Calculated properties

According to PBEsol, Mg2Co3As (R-3m) has a bulk modulus B of 142 GPa. At the r2SCAN level, Ba2YZrO6 (C2/m) (+1.2% biaxial strain in the (001) plane) shows a cell volume per atom of 16 A^3/atom. At the PBEsol level, WS3 (P4/nmm) shows a cell volume per atom of 29 A^3/atom. According to r2SCAN, TaNbInC (P-3m1) has a cell length a of 3.166 angstrom, a unit-cell parameter c of 14.45 angstrom, a density of 10.61 g/cc and an avg. NN distance rNN of 2.396 angstrom. According to DD-RSH-CAM, SbOCl2Br (C2/m) has a theoretical Eg of 3.2 eV. At the HSE06 level, RbKSe (P4/nmm) shows a theoretical Eg of 2.7 eV. At the vdW-DF2 level, tetradymite Bi2Te2S (remark: without LO-TO splitting) shows an ω_max(Γ) of 176 cm⁻¹. At the r2SCAN level, MgHgTe2 (P-4m2) (remark: without LO-TO splitting) shows an ω_max(Γ) of 250 cm⁻¹. At the PBEsol level, PbGe2Te3 (Cm) (+2% biaxial strain in the (001) plane, other dimensions held) shows an energy relative to the unstrained structure of 5.936 meV atom⁻¹ and a mean in-plane stress (negative in compression) of 1.567 GPa. At the r2SCAN level, InAl2AsSb2 (P3m1) (remark: doubtful: the gap is so narrow that the bands may be inverted) shows a hole effective mass (harmonic mean over directions) of 0.137 m0. At the HSE06 level, BaSr3Mg2SbAs3 (Cm) shows a bulk modulus B of 39 GPa. At the r2SCAN+rVV10 level, Sr3Hf2PbO9 (P-3m1) shows a cell volume per atom of 14 A^3/atom. At the r2SCAN level, ZrV2C2 (R-3m) shows a cell length a of 3.064 angstrom, a unit-cell parameter c of 21.80 angstrom, a density of 6.103 g/cc and an avg. NN distance rNN of 2.089 angstrom. According to PBEsol, ordered Ga0.2Al0.8As (I-4m2) has a theoretical Eg of 1.3 eV. At the PBEsol level, Ca2MoO5 (C2) shows a static dielectric constant ε0 of 10. At the r2SCAN level, ordered InTe0.5S0.5 (Pmn21) (+2% uniaxial strain along [001]) shows a largest S–ligand distance in the first coordination shell of 2.611 angstrom and a mean ε_trans of -1.274 %. According to r2SCAN, W2PbP (Cmm2) has a cell length a of 4.596 angstrom, a lattice constant b of 4.598 angstrom, a unit-cell parameter c of 6.667 angstrom, a density of 14.28 g/cc, an avg. NN distance rNN of 2.609 angstrom and a mean interatomic distance between lead and its 14 nearest neighbouring atoms of 3.170 angstrom. According to PBEsol+D3(BJ), orthorhombic SiS2 (Ibam) (+3% uniaxial strain along [100], other dimensions held) (remark: doubtful: it relaxed to a cell whose proportions differ from the given one's by over 8%) has an energy relative to the unstrained structure of 1.038 meV atom⁻¹ and an axial stress under uniaxial loading (tensile positive) of 0.569 GPa. According to HISS+SOC, Rb2InBiI6 (R-3) (-3.6% biaxial strain in the (11-20) plane) (remark: doubtful: the gap is so narrow that the bands may be crossed or inverted) has a theoretical Eg of 0.1 eV. At the PET-OMat-S (machine-learned potential) level, ordered Si2.5Ge1.5C (Cm) shows a bulk modulus B of 105 GPa. At the SCAN+rVV10 level, LiS8 (P-1) (at 3 GPa) shows a cell volume per atom of 19 A^3/atom. According to PBEsol, TaPt (P4/nmm) has a cell volume per atom of 16 A^3/atom. At the LDA level, ZnO (F-43m) shows a cell volume per atom of 11 A^3/atom. In experiments on ZnO (P63mc), the volume is 11.90 Å³/atom (293 K, diffraction). According to HSE06, FrMnBr2Cl (Cmcm) (remark: not the ground state) has an enthalpy of formation of -1.7 eV atom⁻¹. According to PBEsol, Co8SiGe3 (Pm-3m) has an average DOS within approximately ±0.4 eV of the Fermi level of 1.565 states/eV per atom, a highest Gamma-point phonon wavenumber of the calculated cell of 420.0 cm⁻¹ and an enthalpy of mixing ΔH_mix from the Fm-3m end members Co2Si and Co2Ge of -0.751 meV atom⁻¹. According to PBEsol, Pb2SrS3 (Immm) has a static dielectric constant ε0 of 54. At the PBEsol+D3(BJ) level, CsO4Br (I41/amd) shows an enthalpy of formation of -0.6 eV atom⁻¹. At the revTPSS level, NbPtZn (P-6m2) shows an average DOS within approximately ±0.2 eV of the Fermi level of 0.416 states/eV per atom and an average electron speed at the Fermi level of 5.790 10⁵ m/s. At the PET-OMat-S+D3(BJ) (machine-learned potential) level, Sr2TeCl2 (P-3m1) shows a cell volume per atom of 31 A^3/atom. At the optB88-vdW level, Ga2AlP3 (Cmc21) (remark: doubtful: it includes the strain energy of another functional's geometry) shows an enthalpy of formation of -0.5 eV atom⁻¹. At the PBEsol level, Sr2Ru4Si2AsP (Amm2) (-3% uniaxial strain along [010]) (remark: doubtful) shows an energy relative to the unstrained structure of 13.20 meV atom⁻¹. At the HSE06 level, Cd4S2SeTe (Cm) shows a theoretical Eg of 1.4 eV.